DFT results

Calculations on WTe3 (No. 63) with BEEF-vdW yield a volume of 27.2 Å³/atom.

With PET-OMat-S (machine-learned potential), we obtain for La2Cu3ZnSn4 (P-4m2) (-0.75% biaxial strain in the (001) plane) a volume of 22.0 Å³/atom.

Calculations on Li2TeCl6 (No. 162) (P-31m order with 33% unlike pairs) with vdW-DF3-opt1 yield a volume of 21.0 Å³/atom.

With r2SCAN50, we obtain for SrCaLa2CoTe2O12 (No. 146) a largest single-site spin moment (m_max) of 2.816 μ_B.

With GGA-PBEsol, we obtain for ordered CdSe0.125Te0.875 (No. 25) (on the lattice of Hg8SeTe7) an effective mass of electrons of 0.05 m_e.

With r²SCAN, we obtain for Na2NiO2 (No. 71) (-1.5% biaxial strain in the (100) plane) a calculated minimum vertical band gap of 1.698 eV.

With r²SCAN, we obtain for FeCo3Al4 (P4/mmm) (remark: doubtful: it includes the strain energy of another functional's geometry) a formation energy per atom of -0.44 eV/atom.

Calculations on Sc2Ir4SnGe (P4/nmm) with HISS yield a calculated energy band gap of 0.00 eV.

With MACE-MPA-0 (machine-learned potential), we obtain for Ir2Pt7 (No. 162) a bulk modulus of 272 GPa.

With GGA-PBEsol, we obtain for Sr3Al2Sn4 (No. 12) a volume of 28.6 Å³/atom.

With PET-OMat-S (machine-learned potential), we obtain for LiMgSc8Cd2Zn4 (No. 10) a volume of 20.4 Å³/atom.

With LAK, we obtain for YIrP (No. 187) a formation energy per atom of -1.27 eV/atom.

Calculations on Rb2LiCrH6 (No. 164) with MACE-MPA-0 (machine-learned potential) yield a C44 of 2.91 GPa, a Poisson's ratio (Voigt–Reuss–Hill average) of 0.289, a polycrystalline longitudinal sound velocity of 3.314 km/s, a polycrystalline shear wave velocity of 1.805 km/s and a Debye temperature from elastic constants of 241.9 K.

With r²SCAN, we obtain for Mg2SnSiN4 (No. 121) (+0.5% uniaxial strain along [001]) a median optical transition energy of 7.669 eV, an elastic strain energy of 0.133 meV atom⁻¹ and a uniaxial stress (tension positive) of 0.860 GPa.

Calculations on Co2CuAl (No. 123) (on the lattice of Ru2CuAl) with mBEEF yield a net spin moment of 0.67 Bohr magnetons per atom.

Calculations on Rb2SrCdSb2 (No. 115) with vdW-DF3-opt2 yield a volume of 38.0 Å³/atom.

Calculations on C10H8ClN3 (P-1) with r2SCAN+rVV10 yield a harmonic average of the effective mass of holes over crystal directions of 4.156 m_e.

With r²SCAN, we obtain for Mn3Sn2 (Pnma) (-1.5% biaxial strain in the (001) plane) a net spin moment of 1.84 Bohr magnetons per atom.

With GFN1-xTB (tight binding), we obtain for ScB4N5 (Imm2) (remark: doubtful: it relaxed to a cell whose proportions differ from the given one's by over 8%) a volume of 6.6 Å³/atom.

With r²SCAN, we obtain for Ni3Ti-type ZrPd3 a lowest zone-center optical phonon frequency (negative if imaginary) of 72.35 cm-1.

With GGA-PBEsol, we obtain for InGa4P2As3 (No. 44) (-3% uniaxial strain along [010], other dimensions held) a calculated energy band gap of 0.70 eV.

With r²SCAN, we obtain for KNa2AgO2 (I4/mmm) (remark: doubtful) a harmonic average of the effective mass of holes over crystal directions of 1.939 m_e.

With DFT-LDA, we obtain for NpNi2Pb2 (No. 139) (remark: doubtful: it includes the strain energy of another functional's geometry) a formation energy per atom of 0.46 eV/atom.

Calculations on C7H11NO4 (No. 4) with PET-OMAD-S+D3(BJ) (machine-learned potential) yield a volume of 7.8 Å³/atom. Experimentally, it has a volume of 8.09 Å³/atom (100 K, diffraction).